First-principles data

SnPtS2Se2 (space group C2/m, #12), sheet, 2 layers; LDA; electron affinity (EA) 5.13 eV
(010) LiSbSe2 surface (space group Cm, #8), 11.2 Å film; LDA; average distance from each atom to its closest neighbor 2.604 angstrom; film thickness t from the outermost nuclear positions 8.431 angstrom; minimum nearest-neighbour distance 2.515 angstrom
Ge2SSe (space group Pmc21), sheet, 3 layers; GLLB-SC; calculated band gap 1.66 eV [expt.: bulk Ge2SSe (alloy, Pnma): band gap = 1.28 eV (optical absorption)]
BiSbTe3, Si incorporated on the Sb sublattice (5-fold site) in a sheet, 1 in 6; r2SCAN+rVV10 (remark: doubtful); WF 4.25 eV
SnPb3Se4 (space group Pm-3m, #221); PET-OMAD-S (machine-learned potential); mixing energy relative to PbSe and SnSe in the Fm-3m structure 2.930 meV per atom
Ru2Ir2CuAl3 (space group I-4m2, #119); TPSS; density of states N(E) averaged over approximately E_F ± 0.4 eV 0.724 states/eV per atom
(001) FeSi-type RuGe surface, 9.7 Å film; HSE06; WF 4.74 eV
Mn3VIn2B4 (space group Cm); LDA (remark: doubtful: it includes the strain energy of another functional's geometry); E_form -0.28 eV atom⁻¹
(11-20) Al2NP surface (space group R3m, #160), 5.2 Å film; HSE06; calculated minimum direct band gap 1.695 eV
(001) orthorhombic nickel monosilicide surface (space group Pnma, #62), 11.0 Å film; PBE; density of states N(E) averaged over approximately E_F ± 0.2 eV 0.379 states/eV per atom
(100) BaCoNiAs2 surface (space group I-4m2, #119), 6.1 Å film; PBE; WF 3.45 eV
Sn4S3Se5 (space group Pm, #6), sheet, 2 layers; PBE+D3(BJ) (remark: doubtful); electron affinity (EA) 5.19 eV
(100) TaMo surface (space group Cmmm, #65), 9.6 Å film; PBEsol; WF 3.98 eV
(010) W5Mo surface (space group Cmmm, #65), 4.5 Å film; PBE; average distance from each atom to its closest neighbor 2.615 angstrom; film thickness t from the outermost nuclear positions 2.156 angstrom; minimum nearest-neighbour distance 2.548 angstrom
Ni (space group Fm-3m), (001) surface, 8.8 Å film; PBEsol; density of states N(E) averaged over approximately E_F ± 0.2 eV 1.757 states/eV per atom; spin polarization P close to the Fermi level -79.99 %; maximum spin magnetic moment on a single atom 0.781 μ_B
titanium dioxide (TiO2) (space group Pnma, #62), (010) surface, 3.8 Å film; PBE; ionization energy 7.81 eV [expt.: TiO2 (phase not stated): ionisation energy = 7.3 eV]
Ba2ScCAs (space group P-6m2, #187); PBE (remark: without LO-TO splitting); highest phonon wavenumber at q = 0 (without LO–TO splitting) 260 cm⁻¹
Cd2Hg3SeTe4 (space group Imm2), (100) surface, 4.6 Å film; LAK (remark: doubtful: it includes the strain energy of another functional's geometry); surface energy γ 0.15 J/m^2
B2 TiCo; vdW-DF; magnetization M 0.36 μB per atom
Nb8CN7 (space group P-3m1, #164); SevenNet-0 (machine-learned potential); bulk modulus B 307 GPa
rutile tin dioxide (space group P42/mnm, #136), neutral Sn vacancy defect, 24-atom cell; LDA; total magnetic moment per cell 3.969 μ_B; maximum spin magnetic moment on a single atom 0.639 μ_B
Ga5AlN4P2 (space group P3m1, #156), neutral Ga vacancy defect (site 2 of 5), 36-atom cell; PBE; mean radial displacement of the defect's first coordination shell (positive outward) 0.368 angstrom; largest host-atom relaxation distance 0.374 angstrom
(100) ScTaRu2Si2 surface (space group Pmn21, #31), 6.0 Å film; PBE; surface energy γ 2.33 J/m^2
HfTiS2Se2 (space group P2/m, #10), sheet, 3 layers; LDA; WF 5.78 eV
CoNi6 (space group C2/m, #12); LDA; magnetization M 0.75 μB per atom
HfTiO4 (space group C2/m), (100) surface, 18.3 Å film; PBE; surface energy γ 1.43 J/m^2
(010) LiAuAsCl surface (space group Pmmn, #59), 14.3 Å film; PBE (remark: doubtful: it includes the strain energy of another functional's geometry); surface energy γ 0.37 J/m^2
Ga3Al2NP4 (space group R3m), (11-20) surface, 7.5 Å film; PBEsol; electron affinity (EA) 4.16 eV
In2Ga2AlSb5 (space group Cm), Hg substituting for In (site 2 of 2), 1 in 6; PBE; lattice parameter along the a axis 15.00 angstrom; b 4.497 angstrom; c 11.03 angstrom; mean distance between the dopant and its 4 nearest neighbours 2.817 angstrom; change in cell volume per atom -0.386 %
ZnBi2O6 (space group Pmn21, #31); r2SCAN; E_form -0.97 eV atom⁻¹
(11-20) Ga2NAs surface (space group P3m1, #156), 7.3 Å film; PET-OMat-S (machine-learned potential); surface energy γ 0.02 J/m^2
MnFe (space group P4/mmm, #123); PBEsol (remark: doubtful); atomic volume 10.2 A^3/atom